Simulation summary

We ran hybrid DFT (HSE06) on GaPbTi2Zr2 (I4mm, tetragonal) and found that its calculated band gap is 0.00 eV.

When PdCuSb2 (P-3m1) is calculated with DFT (r2SCAN), the density of states within about 0.2 eV of the Fermi level is 0.403 states/eV per atom, the Drude plasma energy (mean over directions) is 6.657 eV, the Drude plasma energy (in the basal plane) is 6.977 eV, the Drude plasma energy (along c) is 5.967 eV, the resistivity times mean free path, ρλ (mean over directions) is 11.06 10⁻¹⁶ Ω m² and the resistivity times mean free path, ρλ (in the basal plane) is 10.24 10⁻¹⁶ Ω m².

When WPt2Ni (P4/mmm) is calculated with r2SCAN-L, the magnetic moment is 0.43 μB/atom.

We ran HLE17 on Al2GaAs3 (P31m, trigonal) and found that its hole mass (harmonic mean over directions) is 0.256 m_e.

We ran r2SCAN+D3(BJ) on AuAsSe (Cm, monoclinic) (on the lattice of AuAsTe) and found that its mean distance to the nearest neighbour is 2.439 Å and its mean distance from the Se site to its 7 nearest neighbours is 3.066 Å.

When TiHfB4 (Immm, orthorhombic) is calculated with r2SCAN+D3(BJ)-ATM+SOC, the density of states within about 0.2 eV of the Fermi level is 0.122 states/eV per atom.

We ran DFT-PBEsol on Cu2Ca2SbAs (P-6m2, hexagonal) and found that its bulk modulus is 63 GPa.

When Pd2CaP2 (P4/mmm, tetragonal) is calculated with r2SCAN-L, the volume is 17.1 Å³/atom.

We ran DFT (r2SCAN) on AuSbSn (F-43m, cubic) and found that its mean Fermi velocity is 6.583 10⁵ m/s, its shear modulus (Hill average) is 7.17 GPa, its Young's modulus (Hill average) is 20.85 GPa, its elastic constant C11 is 103.0 GPa, its elastic constant C12 is 60.13 GPa and its elastic constant C44 is 2.70 GPa.

When InZr3C (Pm-3m, cubic) is calculated with hybrid DFT (HSE06), the density of states within about 0.2 eV of the Fermi level is 0.379 states/eV per atom, the shear modulus (Hill average) is 85.44 GPa, the Young's modulus (Hill average) is 214.1 GPa, the elastic constant C11 is 286.1 GPa, the elastic constant C12 is 73.61 GPa and the elastic constant C44 is 73.83 GPa.

We ran PET-MAD-S 1.6 (machine-learned potential) on Zn4Se3Te (P3m1, trigonal) and found that its formation energy is -0.78 eV/atom.

When Ni8WMo (P4/m, tetragonal) is calculated with DFT-PBEsol, the density is 11.06 g/cm³, the mean distance to the nearest neighbour is 2.501 Å, the lattice constant a is 5.661 Å, the lattice constant c is 3.509 Å, the mean distance from Mo to its 12 nearest neighbours is 2.517 Å and the mean distance from W to its 12 nearest neighbours is 2.518 Å.

When Ga2InAg3S6 (C2/m, monoclinic) is calculated with DFT-PBEsol (remark: doubtful: it relaxed to a cell whose proportions differ from the given one's by over 8%), the mean electronic relative permittivity is 8.199 and the long-wavelength refractive index (mean over directions) is 2.863.

When WMoNaK3O8 (P3m1, trigonal) is calculated with hybrid DFT (HSE06), the calculated smallest direct gap is 6.361 eV.

We ran PBEsol+SOC on rock-salt InSe (Fm-3m, cubic) (remark: without LO-TO splitting) and found that its highest zone-center phonon is 99 cm-1. In the lab, InSe (gamma (layered), R3m) shows a highest zone-centre phonon of 227 cm⁻¹ (Raman).

We ran DD-r2SCANH+SOC on BiSBr (P21/m, monoclinic) and found that its calculated band gap is 1.96 eV. As measured, BiSBr (SbSI type, Pnma) has a band gap of 1.88 eV.

We ran vdW-DF-cx on HBr phase III (remark: without LO-TO splitting) and found that its highest zone-center phonon is 1892 cm-1.

We ran DFT (r2SCAN) on Na2TeO4 (I4/mmm, tetragonal) and found that its volume is 12.8 Å³/atom. In the lab, Na2TeO4 (Pbcn) shows a volume of 13.22 Å³/atom (diffraction).

We ran DFT-PBEsol on YAsO3 (R3m, rhombohedral) and found that its bulk modulus is 73 GPa.

When Zn2STe (P3m1, trigonal) (+1.2% biaxial strain in the (11-20) plane) is calculated with HISS, the calculated band gap is 1.42 eV. Experiment gives unstrained ZnS0.5Te0.5 (alloy) a band gap of 2.36 eV.

When KGeSb (P3m1, trigonal) is calculated with MACE-MPA-0 (machine-learned potential), the volume is 32.1 Å³/atom.

We ran DFT (r2SCAN) on In5PAsSb3 (R3m, rhombohedral) and found that its formation energy is -0.26 eV/atom.

We ran r2SCAN+rVV10 on SnSb2Te4 (R-3m, rhombohedral) (+2.4% biaxial strain in the (0001) plane) and found that its lattice constant a is 4.437 Å, its lattice constant c is 40.97 Å, its density is 6.224 g/cm³, its mean distance to the nearest neighbour is 3.081 Å, its shortest distance from Sn to its first shell of neighbours is 3.153 Å and its longest distance from Sn to its first shell of neighbours is 3.153 Å. As measured, unstrained SnSb2Te4 (R-3m) has a = 4.296, c = 41.542 Å (powder X-ray diffraction at room temperature). As measured, unstrained SnSb2Te4 (trigonal, R-3m) has a density of 6.493 g/cm³ (calculated from lattice parameters).

We ran vdW-DF3-opt2 on Al2CuIr (Fm-3m, cubic) (remark: without LO-TO splitting) and found that its highest zone-center phonon is 313 cm-1.

When Cd4ZnBeSe6 (Cm, monoclinic) is calculated with DFT-PBEsol, the bulk modulus is 58 GPa.

We ran DFT (LDA) on GaAlIn2N3As (Pm, monoclinic) (remark: doubtful: it includes the strain energy of another functional's geometry) and found that its energy of mixing from In2Al2N3As and In2Ga2N3As in the Pm structure is -2.877 meV/atom.

When In4Pt (Pm-3m, cubic) is calculated with DFT (r2SCAN), the volume is 27.8 Å³/atom.

We ran hybrid DFT (HSE06) on AlYLaCd (F-43m, cubic) (on the lattice of MgLaYAl) and found that its lowest optical phonon at the zone centre (negative if imaginary) is 104.1 cm⁻¹.

We ran PET-MAD-S 1.6 (machine-learned potential) on GaYAs2 (P-4m2, tetragonal) and found that its lowest optical phonon at the zone centre (negative if imaginary) is 42.56 cm⁻¹.

We ran DFT (r2SCAN) on Y5SbP4 (Immm) (+2.25% shear strain between [010] and [001]) and found that its lowest optical phonon at the zone centre (negative if imaginary) is 77.27 cm⁻¹.

We ran BEEF-vdW on Nb2V (I4/mmm, tetragonal) and found that its calculated band gap is 0.00 eV.

We ran DFT (r2SCAN) on Zr6Si2Al (P-62m) and found that its formation energy is -0.59 eV/atom.